Within hybrid DFT (HSE06), a neutral gallium-on-tellurium antisite defect (Ga_Te) in a sheet of GaTe (36-atom host supercell) (remark: doubtful) is found to have an electron affinity of 4.7 eV.
a rock-salt NiH(001) slab (film thickness 5.5 Å) was studied in DFT (PBE) (remark: doubtful), where its density of states within about 0.2 eV of the Fermi level equals 0.611 states/eV per atom.
a Hg2MgS2Se(100) slab (I-4m2) (film thickness 6.3 Å) was studied in HSE03, where its calculated band gap equals 1.7 eV.
A copper-on-manganese substitution (Cu_Mn) in Cu3Au-type MnPt3 (1 in every 8 substituted) was studied in DFT (PBE), where its substitution energy equals 1.0 eV.
In4As3Sb (P3m1) was studied in DFT (PBE), where its volume equals 31 Å³/atom.
Within DFT-LDA, the (110) surface of Li2AuGa (F-43m) (8.7 Å film) (remark: doubtful: it includes the strain energy of another functional's geometry) is found to have a surface energy of 1.1 J/m2.
Within DFT (PBE), δ′-NbN (P63/mmc) is found to have a density of states within about 0.4 eV of the Fermi level of 0.210 states/eV per atom.
When TlPbI3 (Cmcm) is measured, the optical gap is 2.17 eV (at an unstated temperature, by optical absorption, on a single crystal). Within HSE03, a TlPbI3(110) slab (Cmcm) (film thickness 8.7 Å) is found to have a calculated smallest direct gap of 3.089 eV.
A neutral silicon vacancy (V_Si) in Ge3Si3N8 (R3) (28-atom supercell, elemental reference states) was studied in DFT (PBE), where its formation energy equals 9.5 eV.
A 2D sheet of In4Se3S (C2/m) (layer count 2) was studied in HSE06@PBE, where its calculated band gap equals 1.8 eV.
Within DFT (r2SCAN), a nitrogen-on-carbon substitution (N_C) (next to 2 Ta and 4 Zr) in ZrTa2C3 (Pmmn) (with 8.33% nitrogen) is found to have a density of states within about 0.4 eV of the Fermi level of 0.269 states/eV per atom.
Measurements on ZnGeAs2 (I-42d) find a formation enthalpy of -73.2 kJ/mol. Within DFT (PBE), chalcopyrite ZnGeAs2 (remark: doubtful: it includes the strain energy of another functional's geometry) is found to have a formation energy of -0.1 eV/atom.
Within r2SCAN+D3(BJ), a B2AlP2As(11-20) slab (P3m1) (film thickness 7.0 Å) is found to have an ionization potential of 5.6 eV.
Within r2SCAN+rVV10, cubic antiperovskite Ca3NP is found to have an electron effective mass of 0.31 m_e.
a hexagonal close-packed Zr(0001) slab (film thickness 7.7 Å) was studied in optB88-vdW, where its density of states within about 0.2 eV of the Fermi level equals 1.547 states/eV per atom.
A 2D sheet of GeSiO3 (R-3) (layer number N = 1) was studied in rev-vdW-DF2, where its ionization potential equals 6.1 eV.
Within DFT (PBE), Li4Cl3F (Pm-3m) (remark: doubtful: the cell and its end members may not have kept one structure) is found to have an energy of mixing from LiF and LiCl in the Fm-3m structure of 104.9 meV/atom.
Within DFT-LDA, a silver-on-magnesium substitution (Ag_Mg) in MgSnSSe (R3m) (1 in every 7 substituted) is found to have a lattice constant a of 3.918 Å, a lattice constant c of 19.37 Å, a mean distance from the doped site to its 6 nearest neighbours of 2.748 Å and a change in volume per atom of -0.967 %.
Within DFT (r2SCAN), a Pb3Sn(0001) slab (P63/mmc) (film thickness 14.1 Å) is found to have a work function of 3.7 eV.
a CoNbO4(110) slab (C2/m) (film thickness 10.8 Å) was studied in DFT (PBEsol), where its mean distance to the nearest neighbour equals 1.844 Å, its distance between the film's outermost nuclei equals 9.824 Å and its shortest distance between two atoms equals 1.790 Å.
Measurements on ZnSe (F-43m) find an ionisation energy of 6.7 eV (sum of band gap and electron affinity). Within PBE+D3(BJ), a sheet of ZnSe (P4/nmm) (1 layer) is found to have an ionization potential of 5.9 eV.
a GaAlN2(11-20) slab (P3m1) (film thickness 4.7 Å) was studied in revPBE, where its electron affinity equals 3.5 eV.
Al7InGa2P10 (Pm) was studied in r2SCAN+D3(BJ)-ATM (remark: doubtful: it includes the strain energy of another functional's geometry), where its energy of mixing from In4GaP5 and Al4GaP5 in the R3m structure equals 4.733 meV/atom.
The (010) surface of ZrTi2N3 (Immm) (4.4 Å film) was studied in DFT (PBE), where its mean distance to the nearest neighbour equals 2.108 Å, its distance between the film's outermost nuclei equals 2.309 Å and its shortest distance between two atoms equals 2.080 Å.